Computed values

Calculations on AuRb₃C₄ [No. 166] with r2SCAN meta-GGA yield a formation energy per atom of 0.16 eV atom⁻¹.

With DFT (PBE), we obtain for CuGd₂Li [No. 225] a cell volume per atom of 23.1 A^3/atom.

With r2SCAN meta-GGA, we obtain for Cr₂BeS₄ [No. 227] a density of 3.53 g cm⁻³, a decomposition energy ΔE_d (compound minus competing phases) of -9 meV/atom and a cohesive energy per atom of 4.33 eV atom⁻¹.

With DFT (PBE), we obtain for Co₄HfGe₂ [No. 136] a formation energy per atom of -0.31 eV atom⁻¹.

With r2SCAN+U, we obtain for Sr2CoGaO5 [Pnma] a density of 5.28 g cm⁻³ and a decomposition energy ΔE_d (compound minus competing phases) of 3 meV/atom.

Calculations on FeCrO3 [R-3] with r2SCAN+rVV10 yield a cell volume per atom of 9.8 A^3/atom.

Calculations on FeLi₂O₃ [No. 12] with r2SCAN+U yield a cell volume per atom of 8.1 A^3/atom.

Calculations on Co₄LuB [No. 191] (spin-restricted) with r2SCAN meta-GGA yield a calculated energy gap of 0.00 eV.

With DFT (PBE), we obtain for PtTbGe [No. 62] a cell volume per atom of 19.8 A^3/atom. In experiments on it, the volume is 18.98 Å³/atom (diffraction).

Calculations on pseudobrookite-type TiAl₂O₅ with r2SCAN meta-GGA yield a density of 3.72 g cm⁻³, a decomposition energy ΔE_d (compound minus competing phases) of 22 meV/atom and a cohesive energy per atom of 6.55 eV atom⁻¹. When TiAl2O5 (Cmcm) is measured, the density is 3.7 g/cm³.

Calculations on FeBa₂Cl₆ [No. 225] with DFT (PBE) yield a density of 3.88 g cm⁻³, a decomposition energy ΔE_d (compound minus competing phases) of 99 meV/atom and a cohesive energy per atom of 3.83 eV atom⁻¹.

Calculations on Cr₂FeTlO₈ [No. 12] with r2SCAN+U yield a formation energy per atom of -1.62 eV atom⁻¹.

Calculations on Mn2RhGe [F-43m] with r2SCAN meta-GGA (remark: the magnetic order is undecided) yield a net magnetization of 0.08 μB/atom.

Calculations on W₂Mg₃B₁₀ [No. 65] with DFT (PBE) yield a cell volume per atom of 8.9 A^3/atom.

Calculations on Hf5BeGe3 [P63/mcm] with r2SCAN meta-GGA yield a net magnetization of 0.00 μB/atom.

Calculations on V₃Li₅O₈ [No. 15] with r2SCAN+U (remark: the magnetic order is undecided) yield a net magnetization of 0.00 μB/atom.

Calculations on H₂TeO₄ [No. 14] with r2SCAN+rVV10 yield a formation energy per atom of -1.05 eV atom⁻¹.

Calculations on NaCu2F6 [P41] with a test of r2SCAN's magnetic order (no splitting calculated) yield a HSE06 mean altermagnetic band splitting of 0.000 eV.

With DFT (PBE), we obtain for Sn₃Se₄ [No. 55] a density of 5.28 g cm⁻³, a cohesive energy per atom of 3.24 eV atom⁻¹ and a density of states at the Fermi level of 0.13 per eV per atom.

Calculations on FeSr₂O₃Br [No. 129] with r2SCAN meta-GGA yield a formation energy per atom of -2.53 eV atom⁻¹.

With HSE06 hybrid DFT, we obtain for SnSi₂Br₄ [No. 164] a calculated energy gap of 1.94 eV.

With a study of an altermagnet's splitting in HSE06 (with r2SCAN+U+rVV10's k-mesh correction), we obtain for Co₂AsO₄F [No. 141] a HSE06 mean altermagnetic band splitting of 0.067 eV.

With DFT (PBE), we obtain for Ta3Nb7Si4B2 [Cm] a cell volume per atom of 15.2 A^3/atom.

With HSE06 hybrid DFT, we obtain for PbCa₂ [No. 62] a calculated energy gap of 0.28 eV. In the lab, it shows a band gap of 0.46 eV (PbCl2 type).